Calculated properties

[a learned potential, at 300 K with vibrations, on a structure that the potential relaxed and DFT didn't] Mg2Ir5SiB2 (P4/mbm): volume at 300 K with vibrations by a learned potential = 12.58 Å³ per atom; vs experiment: volume = 12.56 Å³/atom (diffraction)
[DFT-HSE06] tellurium diiodide (TeI2) (C2/m): calculated least direct gap = 0.87 eV
[DFT-HSE06] cadmium metaniobate (CdNb2O6) (P-3): volume = 12.8 Å³/atom
[DD-RSH-CAM with spin-orbit coupling] barium hydride iodide (BaHI) (P4/nmm): calculated excess of the least direct gap over the band gap by DD-RSH-CAM = 0.00 eV
[at 1550 nm, r2SCAN carried to HSE06's gap by Miller's rule] AgBC4N4 (P-43m): d for like polarisations at 1550 nm in the best direction = 4.35 pm/V, powder's d at 1550 nm = 3.18 pm/V, phase-matched d²/n³ at 1550 nm = 0.00 pm²/V², largest phase-matched effective d at 1550 nm = 0.00 pm/V
[r2SCAN+rVV10] cadmium phosphorus triselenide (Cd2P2Se6) (R-3): calculated Kane energy of the transition across the least direct gap = 0.00 eV
[DFT-r2SCAN] K2Ag6S7 (P3): formation energy = -0.33 eV/atom
[phonons alone in PBEsol, at 300 K] rock-salt lutetium monosulfide: mean free path of electrons at 300 K = 4.8 nm
[r2SCAN+rVV10] potassium trimolybdate (K2Mo3O10) (C2/c): formation energy = -2.22 eV/atom
[DFT-HSE06] In3PTe2 (R3m): calculated band gap = 1.16 eV
[DFT-r2SCAN] La2YAlC (P4/mmm): volume = 26.9 Å³/atom
[r2SCAN+D4] Hg3Br2 (C2/m): holes' least distance to the next band, among the states near their edge = 0.47 eV, hole mass in the lightest direction = 0.29 mₑ, hole mass in the heaviest direction = 1.47 mₑ, holes' distance to the next band at their edge = 1.12 eV